Simulation summary

We ran r²SCAN on Zn₂Ir₃Ti (Cmmm, #65) and found that its volume per atom is 13.9 Å³/atom.
When NaCeIrH6 (F-43m) is calculated with r²SCAN, the volume per atom is 10.9 Å³/atom.
When MgNbPt2 (P4/mmm) is calculated with r²SCAN, the volume per atom is 15.8 Å³/atom.
We ran r²SCAN on Ca2Zn2P3 (C2/m) and found that its volume per atom is 19.8 Å³/atom.
We ran r2SCAN+rVV10 on C₄H₄N₄O₂ (P2₁/c, #14) and found that its volume per atom is 9.8 Å³/atom.
When NaFrF₂ (P4/nmm, #129) is calculated with r²SCAN, the volume per atom is 20.5 Å³/atom.
We ran r²SCAN on Hf3Co2Cu3 (P-62m) and found that its volume per atom is 15.3 Å³/atom.
When BiTi₂S (R3̄m, #166) is calculated with r²SCAN, the volume per atom is 18.7 Å³/atom.
When Pt₄Hf₃ (R3̄, #148) is calculated with r²SCAN, the volume per atom is 17.8 Å³/atom.
We ran r²SCAN on Ba2GeSi2 (C2/m) and found that its volume per atom is 29.1 Å³/atom.
We ran r2SCAN+U on NbCu₂NdBa₂O₈ (P4/mmm, #123) and found that its volume per atom is 13.5 Å³/atom.
In experiments on AuZr2 (I4/mmm), the volume is 20.52 Å³/atom (diffraction). When AuZr₂ (C2/m, #12) is calculated with r²SCAN, the volume per atom is 21.1 Å³/atom.
When SnInCdS₄ (Imma, #74) is calculated with r²SCAN, the volume per atom is 23.9 Å³/atom.
We ran r²SCAN on AlIrCoNb (F4̄3m, #216) and found that its volume per atom is 14.4 Å³/atom.
We ran r²SCAN on PdCa₂SrBa (P4/mmm, #123) and found that its volume per atom is 41.6 Å³/atom.
We ran r²SCAN on Cs₂SrSe₂O₆ (R3̄m, #166) and found that its volume per atom is 20.5 Å³/atom.
We ran r²SCAN on CaMg5Zn2 (Immm) and found that its volume per atom is 22.3 Å³/atom.
We ran r²SCAN on Zn₄PtPd₁₅ (P4/mmm, #123) and found that its volume per atom is 14.6 Å³/atom.
When Ru₃TiP₂ (Pmc2₁, #26) is calculated with r²SCAN, the volume per atom is 13.4 Å³/atom.
When ZnAu₄La₂Ge₃ (P4̄m2, #115) is calculated with r²SCAN, the volume per atom is 20.8 Å³/atom.
When In₂Zn (I4/mcm, #140) is calculated with r²SCAN, the volume per atom is 22.1 Å³/atom.
When C₈H₁₂CdN₆O₄S₂ (P2₁/c, #14) is calculated with r2SCAN+rVV10, the volume per atom is 11.6 Å³/atom.
When Pt₇VGe₂ (I4/mmm, #139) is calculated with r²SCAN, the volume per atom is 15.9 Å³/atom.
When C₁₄H₁₇N₃O₅ (P1̄, #2) is calculated with r2SCAN+rVV10, the volume per atom is 8.7 Å³/atom.
We ran r2SCAN+U on Co₃Ag₂F₈ (C2/m, #12) and found that its volume per atom is 14.0 Å³/atom.
We ran r²SCAN on Au₅Pd₆Ni (Immm, #71) and found that its volume per atom is 15.7 Å³/atom.
We ran r²SCAN on PdSrP₂O₇ (Imma, #74) and found that its volume per atom is 13.6 Å³/atom.
When C18H17ClFNOS (P21) is calculated with r2SCAN+rVV10, the volume per atom is 10.0 Å³/atom.
When In₂Rh₄NiMg (P4/mmm, #123) is calculated with r²SCAN, the volume per atom is 15.1 Å³/atom.
We ran r²SCAN on Rh₂Y₆C (P2₁/c, #14) and found that its volume per atom is 24.3 Å³/atom.
When Pt₁₂Ni₃Mo (P4/mmm, #123) is calculated with r²SCAN, the volume per atom is 14.5 Å³/atom.
When BeRu₃U₂ (R3̄m, #166) is calculated with r²SCAN, the volume per atom is 15.8 Å³/atom.